Calculated properties

Calculations on SrYAl₄ in F4̄3m, No. 216 (biaxial ε∥ = -0.5%, (110) plane) with HSE12s+SOC yield a theoretical band gap of 0.00 eV. Calculations on BaAl₂O₄ in C2, No. 5 with HISS yield a theoretical band gap of 6.45 eV. In the lab, BaAl2O4 (P63) shows a band gap of 5.8 eV (approximate). Calculations on NbAs in I4₁md, No. 109 (under +5.4% shear between [100] and [001]) with HSE06 hybrid DFT yield a theoretical band gap of 0.00 eV. As measured, unstrained NbAs (I41md) has a band gap of 0 eV (metallic, no gap). With WC, we obtain for K₂TiRuC₆ in Fm3̄m, No. 225 a theoretical band gap of 0.00 eV. With r²SCANh, we obtain for Fr₂NaGaF₆ in Fm3̄m, No. 225 a theoretical band gap of 7.57 eV. Calculations on In₃P₂Bi in I4̄m2, No. 119 with PBE0 yield a theoretical band gap of 0.26 eV. With PBEsol+SOC, we obtain for Sn₂GeSi in C2, No. 5 a theoretical band gap of 0.00 eV. With HSE06 hybrid DFT, we obtain for LiBr in P4₂/mnm, No. 136 a theoretical band gap of 6.19 eV. As measured, LiBr (Fm-3m) has an optical gap of 7.2 eV (lowest absorption peak). With HSE06 hybrid DFT, we obtain for Na2Li2Zn2SeS3 in Cm a theoretical band gap of 2.46 eV. With HISS, we obtain for Li₃CeBi₂ in P3̄m1, No. 164 (biaxial ε∥ = +1.5%, (101̄0) plane) a theoretical band gap of 0.45 eV. With HSEsol, we obtain for Ba₂TlTaO₆ in Fm3̄m, No. 225 a theoretical band gap of 4.23 eV. With LAK, we obtain for TaNi₅ in P6̄2m, No. 189 (with the lattice vectors of VNi₅) a theoretical band gap of 0.00 eV. Calculations on GaAlN2 in P4/nmm (+1.6% biaxial strain in the (001) plane, other dimensions held) with sX-LDA yield a theoretical band gap of 2.72 eV. Calculations on Ca4Pd4MgZn in C2/m with HSE06 hybrid DFT yield a theoretical band gap of 0.00 eV. With HSE06 hybrid DFT, we obtain for SbGa₂NAs₂ in Imm2, No. 44 a theoretical band gap of 0.00 eV. Calculations on ZrIrCoAl in F4̄3m, No. 216 (biaxial ε∥ = +2.4%, (001) plane) with HSE06 hybrid DFT yield a theoretical band gap of 0.00 eV. With DFT-LDA, we obtain for BeZnSeTe in P3m1 (at 0.5 GPa) a theoretical band gap of 1.36 eV. Calculations on Te3SeO8 in C2 (at 8 GPa) with optB86b-vdW yield a theoretical band gap of 2.79 eV. With HSE06 hybrid DFT, we obtain for Ba₂Mg₂SeS₃ in Pmm2, No. 25 a theoretical band gap of 3.07 eV. With HSE06 hybrid DFT, we obtain for YNiHgGe₂ in I4̄m2, No. 119 (biaxial ε∥ = +0.75%, (001) plane) a theoretical band gap of 0.00 eV. Calculations on SrCaAu₂Zn in Imm2, No. 44 (+1% uniaxial strain parallel to [001]) with HSE06 hybrid DFT yield a theoretical band gap of 0.00 eV. Calculations on Pb₃ZnSTe₂Se in Pm, No. 6 (-1.2% uniaxial strain parallel to [001]) with AM05 yield a theoretical band gap of 0.69 eV. Calculations on Ruddlesden-Popper K₃Zn₂F₇ (+2.4% biaxial (100) strain at constant perpendicular cell length) with HSE06 hybrid DFT yield a theoretical band gap of 6.46 eV. Calculations on RbZnAs in P6₃/mmc, No. 194 (with the lattice vectors of KZnAs) with r2SCAN meta-GGA yield a theoretical band gap of 0.99 eV.